crystal & symmetry & method & cell volume per atom [Å³ per atom] & lab value \\
\hline
CsPt$_2$Ag$_3$ & P6/mmm & GGA-PBE & 22.7 & - \\
ThZrAs & I4/mmm & r²SCAN+rVV10 & 23.7 & - \\
Hg2GeO4 & C2/c & r²SCAN+rVV10 & 14.6 & Hg2GeO4 (Fddd): volume = 14.35 Å³/atom (diffraction) \\
Na$_2$MgS$_2$ & P3m1 & r²SCAN+rVV10 & 21.0 & - \\